- CsO (space group Cmce, orthorhombic), uniaxial [010] strain of +1.5%: DD-r²SCANH+SOC calculated energy gap 4.8 eV
- Al4TeSe2S (space group Pm): M06 calculated energy gap 2.6 eV
- Nb$_3$Au (space group Cmmm, orthorhombic): r²SCAN+rVV10 calculated energy gap 0.0 eV; vs measured: Nb3Au (phase not stated): band gap = 0 eV (a metal, no gap)
- ordered Cd$_{0.2}$Hg$_{0.4}$Zn$_{0.4}$Te (space group R3m, rhombohedral): DD-r²SCANH+SOC calculated energy gap 0.7 eV
- fergusonite LaNbO$_4$: DFT-HSE06 calculated energy gap 5.2 eV; vs measured: band gap = 4.35 eV (monoclinic fergusonite, powder, UV-vis diffuse reflectance)
- ordered Ta$_{0.5}$Nb$_{0.5}$RhPtZn (space group C222, orthorhombic): PBEsol+SOC calculated energy gap 0.0 eV
- NaHf$_2$N$_3$ (space group P-3m1, trigonal), (0001) in-plane biaxial strain of +0.5%: DFT-HSE06 calculated energy gap 3.0 eV
- ordered Cd$_{0.5}$Hg$_{0.5}$Se (space group P-4m2, tetragonal): B1WC (remark: doubtful: the run may have ended in a false, metastable or unconverged electronic or spin state) calculated energy gap 0.3 eV
- ordered Mg$_{0.5}$Hg$_{0.5}$S (space group I4$_1$/amd, tetragonal): GAM calculated energy gap 0.0 eV
- TeO$_3$ (space group R-3c, rhombohedral), (11-20) plane strained biaxially by -4.5%, remaining dimensions unchanged: r²SCAN0+SOC calculated energy gap 4.8 eV; vs measured: unstrained TeO3 (VF3-type rhombohedral (phase I, beta-TeO3), R-3c): band gap = 3.25 eV (powder)
- ordered ZnS$_{0.5}$Se$_{0.25}$Te$_{0.25}$ (space group I-4, tetragonal): DD-RSH-CAM calculated energy gap 3.0 eV
- MgTiIrPt (space group I-4m2, tetragonal): DFT-HSE06 calculated energy gap 0.0 eV
- CdCuOS (space group P4/nmm): PBEsol+DMFT calculated energy gap 0.3 eV
- ZrPt2S2Se4 (space group C2/m), on the lattice of ZrSn2S2Se4: r²SCAN+rVV10 calculated energy gap 0.8 eV
- NaRbTe (space group P-62m, hexagonal): DFT-HSE06 calculated energy gap 1.7 eV
- Heusler NbNi$_2$Ga (space group Fm-3m, cubic): TPSS calculated energy gap 0.0 eV; vs measured: band gap = 0 eV (a metal, no gap)
- CuAg$_3$Br$_4$ (space group P-43m, cubic): DFT-HSE06 calculated energy gap 2.1 eV
- ordered Ga$_{0.4}$Al$_{0.2}$In$_{0.4}$As (space group R3m, rhombohedral): r²SCAN+SOC calculated energy gap 0.4 eV
- TiNbSi4 (space group P-1): DFT-HSE06 calculated energy gap 0.0 eV
- Hf$_2$SnSSe$_5$ (space group Cm, monoclinic): r²SCAN+rVV10 calculated energy gap 0.3 eV
- Ga$_2$CO (space group P-4m2, tetragonal): DFT-PBEsol calculated energy gap 0.7 eV
- Ca$_3$MgC$_4$N$_8$ (space group R-3m, rhombohedral): DFT-HSE06 calculated energy gap 4.8 eV
- chalcopyrite AgAlS2 (space group I-42d), +2.4% biaxial strain in the (001) plane, other dimensions held: DD-PBE0 calculated energy gap 3.1 eV; vs measured: unstrained AgAlS2 (I-42d): band gap = 3.13 eV (single crystal, room-temperature gap)
- ordered ZnSi$_{0.75}$Ge$_{0.25}$N$_2$ (space group P1, triclinic), 1.5 GPa: PBE0 calculated energy gap 5.4 eV
- ordered Cd$_{0.5}$Zn$_{0.5}$S$_{0.75}$Te$_{0.25}$ (space group R3m, rhombohedral), (0001) in-plane biaxial strain of -2%: HISS+SOC calculated energy gap 0.4 eV
- MgLa$_2$TiO$_6$ (space group C2/m, monoclinic), uniaxial [001] strain of +2.4%: HISS calculated energy gap 5.6 eV
- SeS (space group P1, triclinic), (010) in-plane biaxial strain of +3%: HSE06+D3 calculated energy gap 2.4 eV
- In$_3$Ga$_3$SSe$_5$ (space group Cm, monoclinic), (001) plane strained biaxially by +1.5%, remaining dimensions unchanged: HSE06+D3(BJ) calculated energy gap 1.4 eV
- Li$_2$ScTlS$_2$Se$_2$ (space group P1, triclinic), uniaxial [010] strain of -2.25%: evGW0@r²SCAN calculated energy gap 3.3 eV
- Ca$_4$Bi$_2$O (space group I4/mmm, tetragonal): DFT-PBEsol calculated energy gap 0.7 eV
- In2GaP3 (space group I-4m2), at 4 GPa: DFT-HSE06 calculated energy gap 1.9 eV
- SrCa$_2$SiCl$_2$ (space group Immm, orthorhombic), in the SrPb$_2$SiCl$_2$ lattice: DFT (LDA) calculated energy gap 0.0 eV